Simulation summary

DFT (PBE) run on TaSbO5 [Pm], (001) plane strained biaxially by -4.5%, remaining dimensions unchanged finished: calculated lowest direct band-gap energy E_dir = 2.397 eV
HSE06@PBE run on Mo4SSe7 [P3m1] finished: calculated lowest direct band-gap energy E_dir = 1.607 eV
HSE06@PBE run on berlinite (AlPO4) [P3221], -4.5% uniaxial strain along [11-20], other dimensions held finished: calculated lowest direct band-gap energy E_dir = 7.815 eV
HSE06@PBE run on As2Sb2S3Te3 [Cm] (remark: doubtful: the step to a band edge, which was taken from another method's bands, may not hold here) finished: calculated lowest direct band-gap energy E_dir = 0.395 eV
DFT (PBE) run on rock-salt TlBr [Fm-3m] finished: calculated lowest direct band-gap energy E_dir = 2.365 eV; vs experiment: TlBr (CsCl structure, Pm-3m): smallest direct gap 3.02 eV (4.2 K, X6+ to X6-)
DFT (PBE) run on B1 AlN finished: calculated lowest direct band-gap energy E_dir = 5.337 eV; vs experiment: AlN (F-43m): smallest direct gap 5.93 eV (film, spectroscopic ellipsometry)
HSE06 hybrid DFT run on In2GaAlO6 [R3] finished: calculated lowest direct band-gap energy E_dir = 3.864 eV
WC run on hexagonal MnTe, (0001) plane strained biaxially by +2.4%, remaining dimensions unchanged (remark: doubtful: the gap is so narrow that the bands may be crossed or inverted) finished: calculated lowest direct band-gap energy E_dir = 0.387 eV; vs experiment: unstrained MnTe (NiAs type, P63/mmc): smallest direct gap 1.3 eV (approximate)
rev-vdW-DF2 run on PbSiP2 [R3m] finished: calculated lowest direct band-gap energy E_dir = 0.814 eV
HSE06 hybrid DFT run on Mg2CdZnO4 [P4/mmm], biaxial ε_∥ = -1.5%, (001) plane finished: calculated lowest direct band-gap energy E_dir = 4.000 eV
DFT (PBE) run on CO2 [P3_121] finished: calculated lowest direct band-gap energy E_dir = 6.444 eV
HSE06@PBE run on CsCl-type CsI [Pm-3m], -2.4% biaxial strain in the (110) plane finished: calculated lowest direct band-gap energy E_dir = 4.686 eV; vs experiment: unstrained CsI (Pm-3m): band gap 6.2 eV
DFT-LDA run on GaAlAsSb [P3m1] finished: calculated lowest direct band-gap energy E_dir = 0.334 eV
DFT (PBEsol) run on CdZnSe2 [P3m1] finished: calculated lowest direct band-gap energy E_dir = 0.656 eV; vs experiment: CdZnSe2 (alloy, F-43m): band gap 2.1 eV (experimental value quoted from Adachi's 2009 compilation)
GW (G0W0 from PBEsol) run on AlBN2 [P3m1], (0001) plane strained biaxially by -2.4%, remaining dimensions unchanged finished: calculated lowest direct band-gap energy E_dir = 6.888 eV
DFT (PBEsol) run on LiBiSeTe [Pmn2_1] finished: calculated lowest direct band-gap energy E_dir = 1.022 eV
PBE0@PBE run on In3Al2GaSe4Te2, sheet, +3% uniaxial strain along a shortest lattice vector, other dimensions held finished: calculated lowest direct band-gap energy E_dir = 2.970 eV
DFT (PBEsol) run on GaSc4N5 [R-3m] finished: calculated lowest direct band-gap energy E_dir = 1.257 eV
DFT (PBE) run on Ta3NbO10 [Amm2], +1.5% [100] uniaxial strain, lateral dimensions fixed finished: calculated lowest direct band-gap energy E_dir = 2.688 eV
PBE0@PBE run on InP [P6_3mc], at 10 GPa finished: calculated lowest direct band-gap energy E_dir = 2.844 eV; vs experiment: InP (P63mc): band gap 1.42 eV (nanostructure, 300 K, photoluminescence)
DFT (PBE) run on SnSi3C4 [P-43m], -0.5% uniaxial strain along [111] finished: calculated lowest direct band-gap energy E_dir = 1.776 eV
GW (G0W0 from PBE) run on cubic CaTiO3 finished: calculated lowest direct band-gap energy E_dir = 3.901 eV; vs experiment: CaTiO3 (orthorhombic perovskite, Pnma): smallest direct gap 3.5 eV (Gamma-Gamma, approximate)
DFT (PBEsol) run on Al2B2N3P [Amm2] (remark: doubtful: the gap is so narrow that the bands may be crossed or inverted) finished: calculated lowest direct band-gap energy E_dir = 0.323 eV
HSE06+D3(BJ) run on HfZrO4 [P-4m2], biaxial ε_∥ = +1.6%, (001) plane finished: calculated lowest direct band-gap energy E_dir = 5.765 eV
DFT (PBEsol) run on ScInN2 [R-3m], +4.5% uniaxial strain along [1-100] finished: calculated lowest direct band-gap energy E_dir = 1.908 eV
HSE06@PBE run on PbYGaO4 [I4mm] finished: calculated lowest direct band-gap energy E_dir = 2.442 eV
GW (G0W0 from PBE) run on PbTiO3 [R3m] finished: calculated lowest direct band-gap energy E_dir = 3.965 eV
revPBE run on BiSbS3, freestanding sheet finished: calculated lowest direct band-gap energy E_dir = 1.268 eV
PBE+SOC run on WTe2, freestanding sheet, ε_biax = -1.5% in plane finished: calculated lowest direct band-gap energy E_dir = 0.891 eV
r2SCAN meta-GGA run on Ga4As3Sb [Amm2], on the lattice of Ga4P3Sb finished: calculated lowest direct band-gap energy E_dir = 0.550 eV; vs experiment: GaAs0.75Sb0.25 (alloy, F-43m): band gap 1.08 eV (film, 300 K, photoemission)
PBE0 run on cubic diamond (C) finished: calculated lowest direct band-gap energy E_dir = 7.840 eV; vs experiment: smallest direct gap 7.3 eV (diamond)
GW (G0W0 from PBE) run on GaAlN2 [P3m1], biaxial ε_∥ = -2%, (0001) plane finished: calculated lowest direct band-gap energy E_dir = 4.383 eV